Computed values

- Ba$_{2}$Ga$_{2}$GeP$_{2}$N$_{8}$ in Pmn2$_{1}$, #31: r2SCAN+rVV10 volume 13.5 Å³ per atom
- Pb$_{4}$TeF$_{6}$ in R-3m, #166, (01-15) slab: r2SCAN+rVV10 surface energy 0.35 J/m²
- CuBe$_{6}$AlSe$_{8}$ in P-42m, #111, temperature: 300: Boltzmann equation in r2SCAN mean lattice thermal conductivity in r2SCAN at 300 K 20.1 W/(m K), lattice thermal conductivity in its worst direction at 300 K by the Boltzmann equation in r2SCAN 17.12 W/(m K), ratio of the best direction's lattice thermal conductivity to the worst's at 300 K by the Boltzmann equation in r2SCAN 1.26, mean width of the phonons, as a share of their frequency, at 300 K by the Boltzmann equation in r2SCAN 0.52 %, share of the lattice thermal conductivity that is tunnelling between modes at 300 K by the Boltzmann equation in r2SCAN 1.06 %
- YZnSi in P6$_{3}$/mmc, #194, (10-12) slab: DFT (r2SCAN) surface energy 1.25 J/m²
- PbTa$_{2}$O$_{6}$ in Pnma, #62, temperature: 300: Boltzmann equation in the hybrid HSE06 mean lattice thermal conductivity at 300 K by the Boltzmann equation in HSE06 2.31 W/(m K), lattice thermal conductivity in its worst direction at 300 K by the Boltzmann equation in HSE06 1.44 W/(m K), ratio of the best direction's lattice thermal conductivity to the worst's at 300 K by the Boltzmann equation in HSE06 2.61, mean width of the phonons, as a share of their frequency, at 300 K by the Boltzmann equation in HSE06 4.32 %, share of the lattice thermal conductivity that is tunnelling between modes at 300 K by the Boltzmann equation in HSE06 30.67 %
- Sr$_{4}$Ga$_{11}$Ge$_{12}$ in Pm-3n, #223: DFT (r2SCAN) formation energy -0.30 eV per atom
- KLi$_{2}$As in Pmmn, #59: DFT (r2SCAN) volume 23.3 Å³ per atom
- MgPd$_{3}$O$_{4}$ in Pm-3n, #223, element: Mg: HSE06, harmonic lowest optical phonon at Γ (negative if imaginary) by HSE06 -261 cm⁻¹, highest phonon at Γ without the LO shift by HSE06 663 cm⁻¹, lowest phonon among the waves that double the cell (negative if imaginary) by HSE06 -212 cm⁻¹, most imaginary phonon (negative, or 0 if there is none) by HSE06 -261 cm⁻¹, top of the phonon spectrum by HSE06 682 cm⁻¹
- Heusler Ru$_{2}$ZrSn: r2SCAN+rVV10 bulk modulus 215 GPa
- NaScSe2 in R-3m: hybrid DFT (HSE06) magnetic moment 0.00 μB per atom
- Gd$_{2}$Te$_{2}$O$_{7}$ in Fd-3m, #227: HSE06, on the structure from r2SCAN, of the electrons alone, at long wavelengths birefringence in HSE06 0.000, refractive index in HSE06 2.452
- Zn$_{2}$SiO$_{4}$ phase II: r2SCAN, at 300 K with vibrations volume at 300 K with vibrations by r2SCAN 11.39 Å³ per atom; vs experiment: Zn2SiO4 (R-3): volume 12.42 Å³/atom (diffraction)
- HoCuO3 in Cmc21, no spin: r2SCAN+U density 7.53 g/cm³
- CdInPSe in R3m: DFT (r2SCAN) density 5.15 g/cm³, energy above competing phases 19 meV/atom, cohesive energy 2.90 eV/atom
- NdBi$_{2}$ in Cmcm, #63, (131) slab: r2SCAN+rVV10 surface energy 0.64 J/m²
- B19 Mg$_{0.5}$Cd$_{0.5}$, spin-orbit: if heavy: DFT (r2SCAN) phonon-limited resistivity at 300 K along the best direction in r2SCAN, with any correction for spin-orbit coupling 5.39 μΩ cm, ratio of the highest to the lowest resistivity by direction in r2SCAN, with any correction for spin-orbit coupling 1.46, phonon-limited resistivity at 77 K by Ziman's formula in r2SCAN, with any correction for spin-orbit coupling 1.20 μΩ cm, rise of the phonon-limited resistivity with temperature at 300 K in r2SCAN, with any correction for spin-orbit coupling 0.353 % per K, Drude lifetime of the electrons at 300 K in r2SCAN, with any correction for spin-orbit coupling 16.2 fs, plasma energy in r2SCAN, with any correction for spin-orbit coupling 6.84 eV